First-principles data

According to GGA-PBEsol, a V_Pb⁰ center in PbCdNa2 (F-43m) (32-atom cell) has an average outward movement of the atoms coordinating the defect site of -0.230 Å and a largest displacement of a host atom of 0.533 Å.

According to PET-OMAD-S (machine-learned potential), a S_P center in cementite-type Pd3P (1 in 8) has an energy of substitution of 1.24 eV.

According to LAK, the (010) surface of Ge2Sb2Te5 (Cm) (6.0 Å film) has an ionization energy of 4.16 eV.

Experiment gives Li3Sb (hexagonal, P63/mmc) an electron affinity of 2.9 eV (n-type photocathode). At the TPSS level, β-lithium antimonide (110) (4.6 Å film) shows an electron affinity of 2.73 eV.

At the mBJ level, TiHfLi2K2N4 (I-42m) shows an electron effective mass of 1.19 m₀.

According to GGA-PBE, an Al_Ge center in ordered Ge1.5Si1.5N4 (P-6) (1 in 6) (remark: doubtful: the moment doesn't fit the electron count, so bands are partly filled on this k-mesh) has a net spin magnetization integrated over the cell of 0.852 μB and a maximum local spin moment of 0.098 μB.

At the GGA-PBEsol level, Zn2Hg5Cd3Te10 (P1) shows an enthalpy of formation of -0.26 eV per atom.

According to GGA-PBE, a N_O center (site 1 of 3) in Al2LuScO6 (P-3m1) (1 in 18) has an energy of substitution of 5.78 eV.

According to PBE+D3(BJ), an atomically thin sheet of MoWSe3Te (Pmc21) (1 layer) has an enthalpy of formation of -0.38 eV per atom.

At the GGA-PBEsol level, rutile vanadium dioxide (100) (9.1 Å film) (remark: doubtful) shows a density of states within about 0.2 eV of the Fermi energy of 0.692 states/eV per atom.

At the r²SCAN+rVV10 level, a V_Se⁰ center (site 1 of 2) in GeSSe (P3m1) (24-atom cell) shows a density of states within about 0.4 eV of the Fermi energy of 0.207 states/eV per atom.

At the GGA-PBE level, a (110) film of Li (about 11 Å thick, with Mg for the outermost Li) shows a workfunction of 3.53 eV.

According to GGA-PBE, BiSnCuAu (P3m1) has an enthalpy of formation of -0.04 eV per atom.

According to PET-OMAD-S (machine-learned potential), YLuPCl (R3m) (remark: doubtful: it relaxed to a cell whose proportions differ from the given one's by over 8%) has a minimum optical phonon frequency ω_min at the Γ point (imaginary modes negative) of 91.78 cm^-1.

Experiment gives LiNbO3 (R3c) a volume of 10.62 Å³/atom (293 K, diffraction). At the PET-OMat-S+D3(BJ) (machine-learned potential) level, ferroelectric lithium niobate (R3c) shows a cell volume per atom of 10.7 A^3/atom.

At the LDA level, an atomically thin sheet of germanium carbide (GeC) (P63/mmc) (3 layers) shows a cleaving energy of 0.21 J/m².